Ruddlesden-Popper SrLa₂Al₂O₇ (space group I4/mmm, no. 139) was studied in HSE06, where its Young's modulus calculated with HSE06 equals 250 GPa, its elastic shear modulus equals 99 GPa, its bulk modulus equals 177 GPa and its θ_D equals 581 K. Measurements on it find a shear modulus of 100 GPa (polycrystal, 88.1% dense, ultrasonic), a bulk modulus of 137 GPa and a Debye temperature of 586 K (polycrystal, 88.1% dense, from elastic constants, ultrasonic sound velocities).
Within HSE06, SrGd2O4 (space group Pnma) is found to have a Young's modulus calculated with HSE06 of 154 GPa, a shear modulus (HSE06) of 61 GPa and a bulk modulus of 109 GPa.
Within HSE06, Sr2SnO4 (space group P42/ncm) is found to have a Young's modulus calculated with HSE06 of 148 GPa, an elastic shear modulus of 57.1 GPa, a K_HSE06 of 121 GPa and a polycrystalline Poisson's ratio of 0.297. Measurements on Sr2SnO4 (I4/mmm) find a bulk modulus of 122 GPa (powder, synchrotron XRD in a diamond anvil cell).
trigonal Gd₂HgO₄ (space group P3̄m1, no. 164) was studied in HSE06, where its Young's modulus calculated with HSE06 equals 66 GPa, its shear modulus (HSE06) equals 24 GPa and its bulk modulus equals 113.4 GPa.
trigonal MgAs₂O₆ (space group P3̄1m, no. 162) was studied in HSE06, where its Young's modulus calculated with HSE06 equals 223 GPa, its shear modulus (HSE06) equals 89 GPa, its K_HSE06 equals 152 GPa and its specific modulus equals 44.5 GPa cm³/g.